Simulation summary

rutile NiF2 in P42/mnm by r2SCAN+U -> V/N 11 Å^3/atom; vs lab value: volume 11.11 Å³/atom (diffraction)